Calculated properties

Crystal; Space group; Case; Method; Result; observed
lithium magnesium hydride (LiMgH4); R-3m; -; r2SCAN; magnetic moment 0.00 μ_B/atom; -
lithium silver sulfide (Li7Ag5S6); P1; -; HSE06; theoretical minimum direct energy gap 2.97 eV; -
manganese titanium technetium oxide (Mn2TiTcO6); R3; -; r2SCAN+U; "largest site-resolved magnetic moment 4.11 μB; saturation magnetization 0.74 T; energy by which FM order is favored over the best competing order -134 meV per magnetic atom"; -
cobalt antimonate; P4_2/mnm; -; r2SCAN+U+rVV10; theoretical minimum direct energy gap 1.18 eV; optical gap = 1.82 eV (powder, UV-visible spectroscopy)
MoSiSe3; P-1; -; r2SCAN+rVV10; "density ρ 5.34 g/cm³; signed distance to the hull of all other phases (positive above) 145 meV atom⁻¹; atomization energy per atom 4.27 eV per atom"; -
tellurium disulfide; C2; -; r2SCAN; r2SCAN electronic dielectric constant 9.29; -
iron oxide (Fe7O10); C2/m; -; r2SCAN+U; "largest site-resolved magnetic moment 3.96 μB; saturation magnetization 0.37 T; energy by which FM order is favored over the best competing order -178 meV per magnetic atom"; -
lithium chromium sulfide (LiCrS2); R3m; -; r2SCAN+rVV10; "density ρ 2.99 g/cm³; signed distance to the hull of all other phases (positive above) 56 meV atom⁻¹; atomization energy per atom 4.13 eV per atom"; LiCrS2 (ordered NiAs type, P-3m1): density = 3.26 g/cm³ (X-ray density, X-ray diffraction)
Pt-Hg compound Pt3Hg; I4/mmm; -; r2SCAN; average volume per atom 16.4 Å^3/atom; -
Cs-K-In-Bi compound Cs2KInBi2; Ibam; -; PBE; formation energy per atom -0.41 eV per atom; -
thallium ytterbium sulfide (TlYbS2); R-3m; -; r2SCAN; magnetic moment 0.00 μ_B/atom; -
SrCdBi; P-6m2; -; r2SCAN; magnetic moment 0.00 μ_B/atom; -
lithium manganese vanadium fluoride (LiMnVF6); P4_2nm; -; r2SCAN+U; density ρ 3.59 g/cm³; LiMnVF6 (trigonal, LiMnGaF6 type, P321): density = 3.705 g/cm³ (X-ray density)
Mn-Ni-Pt-Ga compound Mn4Ni4PtGa; R-3m; -; r2SCAN; magnetic moment 1.92 μ_B/atom; -
magnesium hafnium phosphide (MgHfP2); R-3m; -; HSE06; theoretical energy gap 0.00 eV; -
rubidium potassium bismuth oxide (RbKBi2O4); C2; -; r2SCAN; magnetic moment 0.00 μ_B/atom; -
silver gold oxide (Ag3AuO2); C2/m; -; r2SCAN+rVV10; average volume per atom 17.1 Å^3/atom; -
barium manganese oxide (BaMn2O8); Fddd; NSP calculation; r2SCAN+U; theoretical minimum direct energy gap 2.03 eV; -
lanthanum platinum antimonide (LaPtSb); P6_3/mmc; -; r2SCAN; formation energy per atom -1.33 eV per atom; -
K2MnCl4; Cmce; -; r2SCAN+U+rVV10; "largest site-resolved magnetic moment 4.43 μB; energy by which FM order is favored over the best competing order -35 meV per magnetic atom"; -
CsO6SbTe; Imma; -; r2SCAN+rVV10; formation energy per atom -1.60 eV per atom; -
BeB2N2; P63/mmc; -; r2SCAN; formation energy per atom -0.64 eV per atom; -
Ba-Zn-Bi compound BaZnBi2; I4/mmm; -; r2SCAN; "density ρ 7.95 g/cm³; signed distance to the hull of all other phases (positive above) 1 meV atom⁻¹; atomization energy per atom 2.63 eV per atom; Fermi-level density of states 0.15 per eV per atom"; density = 7.98 g/cm³ (SrZnBi2 type, single crystal, X-ray density, X-ray diffraction)
silver cadmium fluoride (AgCdF4); I4/mcm; -; r2SCAN; magnetic moment 0.00 μ_B/atom; -